First-principles data

Compound, Symmetry, lab value, Functional, Remark, Result
kesterite Cu₂ZnSiS₄, I4̄, "Cu2ZnSiS4 (Pmn21): volume = 18.26 Å³/atom (296 K, diffraction)", PET-MAD-S 1.6 (machine-learned potential), -, volume 18 Å³/atom
intermetallic Mo₅Ni₆Al, Immm, -, BLYP, doubtful: it includes the strain energy of another functional's geometry, formation energy 0.0 eV/atom